Computed values

Formula & Symmetry & System & Functional & Remark & Volume [Å³/atom] & observed \\
\hline
In4GaN5 & R-3m & - & AM05 & - & 11.9 & - \\
Na$_2$PtO$_2$ & Immm & +0.5% uniaxial strain along [001] & r2SCAN & - & 13.6 & unstrained Na2PtO2 (Immm): volume 13.71 Å³/atom (diffraction) \\
ordered MgGa$_{0.5}$Al$_{1.5}$O$_4$ & C2/m & -2.4% biaxial strain in the (100) plane & MACE-MPA-0 (machine-learned potential) & - & 9.6 & - \\
BiRuAl2Se6 & R3 & at 5 GPa & vdW-DF-cx & - & 21.4 & - \\
ordered ZnS$_{0.5}$Se$_{0.5}$ & P$\bar{4}$m2 & P-4m2 order with 33% unlike pairs & PBEsol & - & 20.8 & - \\
ordered WS$_{1.5}$Te$_{0.5}$ & Imm2 & - & MACE-MPA-0+D3(BJ) (machine-learned potential) & - & 19.6 & - \\
ordered Ge$_{0.5}$Si$_{0.5}$O$_2$ & C2 & -0.5% uniaxial strain along [001] & PET-OMat-S (machine-learned potential) & - & 16.2 & - \\
1T-RhTe$_2$ & P$\bar{3}$m1 & -1.2% biaxial strain in the (0001) plane & PBEsol & - & 23.1 & unstrained RhTe2 (Pa-3): volume 22.27 Å³/atom (diffraction) \\
ordered Si$_{0.5}$Sn$_{0.5}$ & R$\bar{3}$m & - & PBEsol & - & 26.6 & - \\
SiS$_2$ & P3$_2$21 & - & PBEsol & - & 21.1 & SiS2 (I-42d): volume 21.34 Å³/atom (diffraction) \\
A15 V$_3$As & - & +1.5% biaxial strain in the (110) plane & LDA & - & 12.7 & - \\
YScInN$_3$ & P$\bar{3}$m1 & P-3m1 order with 0% unlike pairs & PBEsol & - & 12.7 & - \\
ScPO4 & I-4 & - & PBE & - & 22.1 & ScPO4 (I41/amd): volume 10.43 Å³/atom (diffraction) \\
baddeleyite-type TiO2 & P21/c & - & MACE-MPA-0 (machine-learned potential) & - & 10.0 & volume 8.68 Å³/atom (diffraction) \\
Hf$_5$TiN$_6$ & P2/m & - & r2SCAN & - & 11.2 & - \\
ScAlO3 & R-3c & at 20 GPa & PET-OMat-S (machine-learned potential) & - & 8.9 & ScAlO3 (Pnma) at ambient pressure: volume 9.30 Å³/atom (283 K, diffraction) \\
SrFeO$_2$ & P4/mmm & - & PET-OMat-S (machine-learned potential) & - & 14.4 & volume 13.84 Å³/atom (diffraction) \\
TaNb$_5$Sb$_6$ & Cm & - & SevenNet-0 (machine-learned potential) & doubtful: it relaxed to a cell whose proportions differ from the given one's by over 8% & 21.7 & - \\
eta-Cu$_2$In & - & - & r2SCAN & - & 14.9 & - \\
ordered Hf$_{0.5}$Zr$_{0.5}$N & C2/m & - & PBE & - & 11.9 & - \\
W$_6$CdSiSe$_6$ & P$\bar{6}$ & - & PET-OMat-S (machine-learned potential) & - & 20.4 & - \\
NiSi & P6$_3$/mmc & started as NiAs type & GFN1-xTB (tight binding) & - & 14.2 & NiSi (Pnma): volume 12.09 Å³/atom (diffraction) \\
BPS$_4$ & I222 & +3.6% biaxial strain in the (001) plane & rev-vdW-DF2 & - & 22.1 & unstrained BPS4 (I222): volume 22.15 Å³/atom (diffraction) \\
cubic perovskite BaFeO$_3$ & - & +1% biaxial strain in the (001) plane & PBEsol & - & 11.9 & unstrained BaFeO3 (R3m): volume 13.08 Å³/atom (293 K, diffraction) \\
Ta$_4$Co$_6$RhCu & Cm & - & SevenNet-l3i5 (machine-learned potential) & - & 13.2 & - \\
Ta$_2$WC$_3$ & C2/m & -0.5% biaxial strain in the (001) plane & PBEsol & - & 10.6 & - \\
FeCoF$_2$Cl$_2$ & Cmmm & - & MACE-MPA-0 (machine-learned potential) & - & 17.5 & - \\
GeSSe & P3m1 & - & PET-OMAD-S+D3(BJ) (machine-learned potential) & - & 19.4 & - \\
BaTiO$_3$ & Pm & +0.5% biaxial strain in the (001) plane & rigid-ion Morse (force field) & doubtful & 12.9 & unstrained BaTiO3 (R3m): volume 12.84 Å³/atom (diffraction) \\
ordered Hf$_{0.5}$Ti$_{0.5}$Si$_2$ & Amm2 & -1% biaxial strain in the (010) plane & PET-OMAD-S (machine-learned potential) & - & 14.7 & - \\
ordered TiNiGe$_{0.5}$Si$_{1.5}$ & Pm & +1% uniaxial strain along [100] & MACE-MPA-0 (machine-learned potential) & - & 13.9 & - \\
CaCO$_3$ & Pnma & +0.8% biaxial strain in the (001) plane & PBEsol & - & 12.3 & unstrained CaCO3 (Pnma): volume 11.35 Å³/atom (diffraction) \\